Computed values

FeKSe₂ in C2/c, (001) biaxial strain, ε_∥ = +1.5%, ε_⊥ = 0 by hybrid DFT (HSE06) => calculated minimum direct band gap 2.252 eV, largest local spin magnetic moment μ_spin 3.634 μ_B; vs experiment: unstrained FeKSe2 (C2/c): ordered moment 3 μB (for Fe, moment perpendicular to chain)
HfPdS₆Zr in P1, (010) biaxial strain, ε_∥ = +2%, ε_⊥ = 0 by DFT (r2SCAN) => calculated minimum direct band gap 1.207 eV
C₆H₄BCl₃N₂Se in C2/m, at 1.5 GPa by HISS => calculated minimum direct band gap 2.344 eV
O₃PbRu in P2₁/m, at 8 GPa by r2SCANh => calculated minimum direct band gap 1.011 eV
GeO₆SiSn in P1, (010) in-plane biaxial strain of +2.4% by DFT (r2SCAN) => calculated minimum direct band gap 3.745 eV
C12H14Cl2P2O8 in P-1 by mBJ => calculated minimum direct band gap 3.836 eV
HfPtSe₄ in P1 by LC-ωPBE => calculated minimum direct band gap 5.236 eV
NaO₇ScV₂ in C2, keeping the ScAgV₂O₇ lattice by hybrid DFT (HSE06) => calculated minimum direct band gap 4.763 eV
BeMnTe2 in I-42d by DFT-PBEsol => calculated minimum direct band gap 1.431 eV
beta-TaNO in P21/c, at 5 GPa by DFT (LDA) => calculated minimum direct band gap 2.038 eV; vs experiment: TaNO (P21/c) at ambient pressure: smallest direct gap 2.67 eV (powder, optical)
α-cristobalite GeO₂, -0.8% [110] uniaxial strain by hybrid DFT (HSE06) => calculated minimum direct band gap 5.333 eV, hole eff. mass (directional harmonic avg.) 2.649 m0; vs experiment: unstrained GeO2 (rutile, P42/mnm): band gap 4.68 eV (10 K, optical absorption)
H₂KO₄P in Fdd2 by hybrid DFT (HSE06) => calculated minimum direct band gap 7.337 eV; vs experiment: H2KO4P (I-42d): band gap 6.95 eV (298 K)
In2AlP2As in Cm, on the lattice of In2GaP2As by N12-SX => calculated minimum direct band gap 1.880 eV
Ag₂HgS₂Se₂Si in Fmm2 by revM11 => calculated minimum direct band gap 5.731 eV
Hg₂S₆SeTeZn₆ in Imm2, (001) in-plane biaxial strain of +1.6% by revPBE0 => calculated minimum direct band gap 2.418 eV
TeZn in P4₂/mnm by DFT (LDA) => calculated minimum direct band gap 1.210 eV; vs experiment: TeZn (F-43m): band gap 2.3 eV (300 K)
O₂SrZn in R3̄m, (101̄0) biaxial strain, ε_∥ = +2%, ε_⊥ = 0 by DFT (r2SCAN) => calculated minimum direct band gap 3.205 eV; vs experiment: O2SrZn (Pnma): band gap 3.95 eV (nanostructure, optical absorption edge)
Ge₂SSe₃ in Cm by GW (G₀W₀@HSE06) => calculated minimum direct band gap 3.191 eV
MgSSe₃Zn₃ in P3m1 by hybrid DFT (HSE06) => calculated minimum direct band gap 2.769 eV
Al₅As₅GaSb in Pmm2, sheared by +1.5% between the [100] and [010] axes by DFT-PBEsol => calculated minimum direct band gap 0.921 eV
CuGePS in R3m by DFT (r2SCAN) (remark: doubtful: the gap is so narrow that the bands may be crossed or inverted) => calculated minimum direct band gap 0.086 eV
cubic TiS2 in Fd-3m, -1.6% uniaxial strain along [001] by hybrid DFT (HSE06) => calculated minimum direct band gap 0.201 eV
Cu₃La₂O₆Y in C2/m, (001) in-plane biaxial strain of -1.5% by hybrid DFT (HSE06) => calculated minimum direct band gap 3.969 eV
Cd₃Hg₂Te₆Zn in Cm, (001) biaxial strain, ε_∥ = +3%, ε_⊥ = 0 by hybrid DFT (HSE06) => calculated minimum direct band gap 0.716 eV